optB86b-vdW run on Ti3Ta3Ru4Cu2 (P-3m1, #164), +2.4% biaxial strain in the (0001) plane finished: calculated bandgap = 0.0 eV
GGA-PBE run on rhombohedral germanium(II) selenide (R3m, #160) finished: theoretical density = 5.321 g cm⁻³, average distance from each atom to its closest neighbor = 2.674 angstrom, lattice constant a = 3.975 angstrom, c = 10.37 angstrom, average of the 3 shortest interatomic distances from the Se site = 2.674 angstrom [experimental value: c = 10.01 Å (powder XRD); GeSe (orthorhombic, Pnma): density 5.52 g/cm³]
GGA-PBE run on SnGeO4 (P2/c, #13) finished: average electron effective mass = 0.17 m₀
GFN1-xTB (tight binding) run on PbGe2Si7 (R3m, #160) finished: electronic DOS in a window of about ±0.2 eV centered on the Fermi energy = 0.183 states/eV per atom, shear modulus (VRH average) = 28.42 GPa, VRH Young's modulus = 74.67 GPa, elastic stiffness c11 = 105.2 GPa, elastic stiffness c12 = 46.86 GPa, elastic stiffness c13 = 43.49 GPa
GGA-PBEsol run on Sr2RuFeO6 (P4/mmm, #123) finished: lattice constant a = 5.514 angstrom, c = 3.797 angstrom, theoretical density = 6.159 g cm⁻³, average distance from each atom to its closest neighbor = 2.078 angstrom, shortest Sr–X distance (X in the first shell) = 2.721 angstrom, longest Sr bond length in the first coordination shell = 2.757 angstrom
DFT-LDA run on Zn2HfSnO6 (R3, #146) finished: calculated lowest direct bandgap = 2.421 eV
GGA-PBEsol run on wurtzite zinc monoselenide (P63mc, #186), started as wurtzite finished: K0 = 66 GPa [experimental value: ZnSe (F-43m): bulk modulus 59 GPa (polycrystal, 298 K)]
r²SCAN run on nitratine (nitrate of soda), +1% uniaxial strain along [11-20] finished: average transverse strain = -0.361 %
GGA-PBEsol run on Ba2Ni5Ge4 (C2/m, #12), -1.6% biaxial strain in the (010) plane finished: V/N = 18 Å^3/atom
DFT-LDA run on SnGe (P63mc) (remark: doubtful: it includes the strain energy of another functional's geometry) finished: enthalpy of formation = 0.1 eV/atom
GGA-PBEsol run on wolframite-type ScTaO4 (P2/c), -1% uniaxial strain along [100] finished: calculated bandgap = 4.0 eV
r2SCAN+D3(BJ) run on cubic perovskite RbZnF3 (Pm-3m), +1.5% biaxial strain in the (111) plane (remark: doubtful) finished: directionally averaged hole effective mass (harmonic mean) = 1.144 m₀